First-principles data

TaCr$_{2}$SiC$_{4}$ (P3m1, No. 156), under 4.5 GPa pressure by HSE12s -> magnetic moment 0.62 μB/atom
LaFeF$_{6}$ (Fm$\bar{3}$m, No. 225), (110) plane strained biaxially by +1.6%, remaining dimensions unchanged by DFT (r2SCAN) -> magnetic moment 0.62 μB/atom
MnPt (P4/mmm) by rMS-RPBEl -> magnetic moment 0.00 μB/atom
Fe2Co3Ge (P-3m1) by r²SCAN+rVV10 -> magnetic moment 1.83 μB/atom
Na$_{2}$RuBr$_{6}$ (R$\bar{3}$, No. 148) by rVV10+SOC -> magnetic moment 0.22 μB/atom
MgMnC$_{2}$O$_{6}$ (R$\bar{3}$, No. 148), (10$\bar{1}$0) plane strained biaxially by -1.5%, remaining dimensions unchanged by hybrid DFT (HSE06) -> magnetic moment 0.50 μB/atom
NiGa$_{2}$S$_{4}$ (nickel thiogallate) (C2/m, No. 12) by rVV10+SOC -> magnetic moment 0.00 μB/atom
Mn$_{2}$CoSn (F$\bar{4}$3m, No. 216), -2% isotropic strain within the (111) plane by hybrid DFT (HSE06) (remark: doubtful: the run may have ended in a false, metastable or unconverged electronic or spin state) -> magnetic moment 2.26 μB/atom [expt.: unstrained Mn2CoSn (F-43m): saturation moment per atom 0.745 μB (polycrystal, 5 K, SQUID)]